| formula | symmetry | system | theory | remark | result | observed |
|---|---|---|---|---|---|---|
| In2BP2As | I-4m2 | - | r²SCAN | - | bulk modulus 81 GPa | - |
| C9H7P3 | P-1, triclinic | - | rVV10 | - | hole mass (harmonic mean over directions) 1.834 m_e | - |
| Ca3N2 | P-3m1 | - | PBEsol | - | calculated smallest direct gap 2.107 eV | Ca3N2 (α, anti-bixbyite, Ia-3): band gap = 1.55 eV |
| C6Br6 | P2_1/c, monoclinic | - | r2SCAN+D3(BJ) | - | bulk modulus 12 GPa | bulk modulus = 9.1 GPa (experimental value quoted from Vaidya and Kennedy 1971) |
| Mo4W5 | P-3m1 | - | r²SCAN | - | bulk modulus 299 GPa | - |
| WMo6 | C2/m, monoclinic | +0.8% biaxial strain in the (001) plane | r²SCAN | - | longest distance from W to its first shell of neighbours 2.754 Å; strain normal to the (001) plane -0.751 % | - |
| YPdAl5 | P4/mmm, tetragonal | - | HISS+SOC | without LO-TO splitting | highest zone-center phonon 350 cm-1 | - |
| MoN | Pm-3m | - | RPA@r2SCAN | - | energy relative to the P63/mmc structure 113.0 meV/atom | - |
| BaSiP2O8 | C2/m, monoclinic | -2.4% biaxial strain in the (001) plane | r²SCAN | doubtful: two programs disagree under PBEsol | energy relative to the unstrained cell 13.98 meV/atom | - |
| MgTi3Fe4 | R-3m | - | LDA | doubtful: it includes the strain energy of another functional's geometry | formation energy -0.16 eV/atom | - |
| Zn6Hg2S6TeSe | Imm2, orthorhombic | +1.6% biaxial strain in the (001) plane | HSE06 | - | longest distance from Te to its first shell of neighbours 2.611 Å; strain normal to the (001) plane -1.995 % | - |
| In3GaAl3P7 | R3m | -1% biaxial strain in the (0001) plane | r²SCAN | - | volume 22.3 Å³/atom | - |
| CaIn | Pm-3m, cubic | - | r²SCAN | - | bulk modulus 37 GPa | - |
| AgGaSe2 | Pmn21 | - | r²SCAN | - | calculated band gap 0.00 eV | AgGaSe2 (I-42d): band gap = 1.7 eV (optical absorption edge) |
| UPb | P4/mmm, tetragonal | - | PET-OMat-S (machine-learned potential) | doubtful: it relaxed to a cell whose proportions differ from the given one's by over 8%; without LO-TO splitting | highest zone-center phonon 119 cm-1 | - |
| Ba3Be3As2PH3 | R3, rhombohedral | +2.4% biaxial strain in the (10-10) plane, other dimensions held | PET-OMAD-S (machine-learned potential) | - | energy relative to the unstrained cell 8.074 meV/atom; mean in-plane stress, positive in tension 2.897 GPa | - |